orthorhombic Ga2SrO4 (Pnma); r²SCAN; average volume per atom: 11.0 A^3/atom; vs measured: Ga2SrO4 (P21/c): volume = 14.42 Å³/atom (diffraction)
triclinic Sr3Ca4PbCo4P8O32 (P1); r²SCAN+U; formation energy: -2.74 eV/atom
tetragonal VYO4 (I41/amd); HSE06; calculated direct band gap: 4.59 eV; calculated density: 4.26 g/cm3; energy above the convex hull of competing phases: -201 meV atom⁻¹; vs measured: band gap = 3.8 eV (zircon, single crystal, optical absorption and reflectance), density = 4.22 g/cm³ (298 K)
orthorhombic CuErBaS3 (Cmcm); the study of doping limits (r²SCAN+rVV10, against HSE06's band edges); n-type Fermi-level limit below EC: 0.317 eV
orthorhombic HfPbS3 (Pnma); r²SCAN+rVV10; shear modulus: 25 GPa; elastic modulus: 61 GPa
tetragonal Bi2CaS2F4 (I4/mmm), (1 1 0) slab; r²SCAN; specific surface energy: 0.60 J m⁻²
Tb3CoO6 (Cmc21); HSE06 (remark: 4f levels left out); calculated direct band gap: 3.29 eV
CuPt-ordered AlGaAs2; DD-RSH-CAM; calculated band gap energy Eg from DD-RSH-CAM: 1.98 eV
orthorhombic HgLa3O (Imma), (1 1 0) slab; r²SCAN+rVV10; specific surface energy: 1.09 J m⁻²
tetragonal SnGe2Si (I-42d), substitutional Ga on the Ge site (GaGe); the study of a defect (r²SCAN, against HSE06's band edges); defect formation energy E_f (EF at midgap, most favorable chemical potentials): -0.03 eV
tetragonal Pd2ZrCa (P4/mmm); r²SCAN; average volume per atom: 20.6 A^3/atom
tetragonal HgAg2GeTe4 (I-4), (1 1 0) slab; r²SCAN (remark: on (110), next to Hg and Te); dissociative adsorption barrier of gas-phase H2 (r2SCAN): 0.976 eV; r2SCAN TS energy for H2 dissociation relative to the gas-phase molecule and clean surface: 0.98 eV
tetragonal AgPd2Ca (I4/mmm); PBEsol; calculated bandgap energy: 0.00 eV
monoclinic Sn5Se4 (P21/c), H interstitial (H_i); the study of a defect (r²SCAN+rVV10, against HSE06's band edges); defect formation energy E_f (EF at midgap, most favorable chemical potentials): 1.11 eV
Tl2Ge2Se5 (C2/c); a fit to the RPA's screening (on r²SCAN's bands); screening wave vector: 1.16 Å⁻¹
cubic CdEr2S4 (Fd-3m); r²SCAN+rVV10; average volume per atom: 24.5 A^3/atom; vs measured: volume = 24.42 Å³/atom (diffraction)
orthorhombic SnRh4Sb (Pmc21), (1 0 2) slab; r²SCAN (remark: on the Rh2Sn side of (102), next to Rh); dissociative adsorption barrier of gas-phase H2O (r2SCAN): 0.36 eV; dissociation barrier of adsorbed H2O (r2SCAN): 0.92 eV; r2SCAN TS energy for H2O dissociation relative to the gas-phase molecule and clean surface: 0.364 eV; DFT-r2SCAN energy of side-by-side H2O dissociation products: -0.48 eV
TiRu7O16 (Immm), (100) surface; r²SCAN; r²SCAN adsorption energy of H: -1.10 eV
hexagonal ZnCu6Ge (P-6m2); PBEsol; bulk modulus B: 152 GPa
Mo2O(PO4)2 (Pnma); r²SCAN+U (remark: the magnetic order is undecided); magnetic moment: 0.31 μB/atom
orthorhombic Mo2WO8 (Cmmm); r²SCAN+rVV10; shear modulus: 91 GPa; elastic modulus: 242 GPa
orthorhombic Nb8HfB12 (Immm); r²SCAN; calculated density: 7.88 g/cm3; energy above the convex hull of competing phases: 5 meV atom⁻¹; cohesive energy: 7.16 eV/atom; electronic density of states at the Fermi level N(EF): 0.24 per eV per atom
monoclinic Co3Ni2O8 (C2/m); r²SCAN; average volume per atom: 9.2 A^3/atom
hexagonal PdCeAs (P63/mmc), (11-24) slab; r²SCAN+rVV10; specific surface energy: 1.26 J m⁻²